DFT results

Within PET-MAD-S 1.6 (machine-learned potential), Hg₄BeS₄Te in Imm2, no. 44 is found to have a volume of 25 Å³/atom.

Within PET-MAD-S 1.6 (machine-learned potential), FrPb2F5 in I4/mmm is found to have a volume of 20 Å³/atom.

Within r2SCAN+rVV10, tin oxide (SnO) in Pca2₁, no. 29 (under 6 GPa pressure) is found to have a volume of 15 Å³/atom. When SnO (P4/nmm) at ambient pressure is measured, the volume is 17.48 Å³/atom (diffraction).

SnZrS3Se in Cm was studied in r2SCAN+D3(BJ)-ATM, where its volume equals 24 Å³/atom.

Within DFT-HSE06, intermetallic Ca₂Co₃Au in R3̄m, no. 166 ((101̄0) plane strained biaxially by +2%) is found to have a volume of 19 Å³/atom.

Within PET-MAD-S 1.6 (machine-learned potential), intermetallic Mo₂CuRh in P4/mmm, no. 123 is found to have a volume of 14 Å³/atom.

Within rev-vdW-DF2, K3LuBr6 in C2/m is found to have a volume of 36 Å³/atom.

Within DFT-PBEsol, lithium palladium hydride (Li₂PdH₄) in I4/mmm, no. 139 is found to have a volume of 9 Å³/atom.

RbCdYBrCl₅ in P1, no. 1 was studied in DFT-PBEsol, where its volume equals 33 Å³/atom.

intermetallic MnAgZnIn in P4mm, no. 99 was studied in DFT (LDA) (remark: doubtful: it relaxed to a cell whose proportions differ from the given one's by over 8%), where its volume equals 15 Å³/atom.

Within PET-OMAD-S (machine-learned potential), intermetallic LiCaRuGa₃ in R3m, no. 160 ((0001) plane strained biaxially by -0.75%) is found to have a volume of 17 Å³/atom.

Within PBEsol+D3(BJ), Mg3NSb in Pm-3m (at 4 GPa) is found to have a volume of 15 Å³/atom.

Within LAK, Ca3AgMg2 in P4/mmm is found to have a volume of 30 Å³/atom.

Within DFT (LDA), In₄P₂NSb in P3m1, no. 156 is found to have a volume of 24 Å³/atom.

Within DFT-r2SCAN, Ir3Pt in R-3m is found to have a volume of 14 Å³/atom.

gallium aluminum arsenide (GaAl₆As₇) in R3m, no. 160 was studied in DFT-PBEsol, where its volume equals 23 Å³/atom.

Within SevenNet-0 (machine-learned potential), indium aluminum antimonide (In₄AlSb₅) in I4̄, no. 82 is found to have a volume of 35 Å³/atom.

Within DFT-PBEsol, intermetallic Sc₂TiMnAu₈ in I4/mmm, no. 139 is found to have a volume of 17 Å³/atom.

Within PET-OMat-S (machine-learned potential), nickel rhodium fluoride (NiRhF₆) in R3̄, no. 148 ((0001) plane strained biaxially by +2.4%) is found to have a volume of 13 Å³/atom.

Within PET-MAD-S 1.6 (machine-learned potential), gallium vanadium oxide (GaVO₄) in Cmcm, no. 63 is found to have a volume of 11 Å³/atom.

lanthanum magnesium zinc nitride (La₂MgZnN) in P4/mmm, no. 123 was studied in DFT-r2SCAN, where its volume equals 23 Å³/atom.

Within GAM, In₅AlP₄Sb₂ in P3m1, no. 156 is found to have a volume of 29 Å³/atom.

Te₂Se in P6₃mc, no. 186 (under uniaxial strain of +2% in the [11̄00] direction) was studied in HSE06+D3, where its volume equals 30 Å³/atom.

CaAuAgSiGe in C222₁, no. 20 was studied in vdW-DF2, where its volume equals 22 Å³/atom.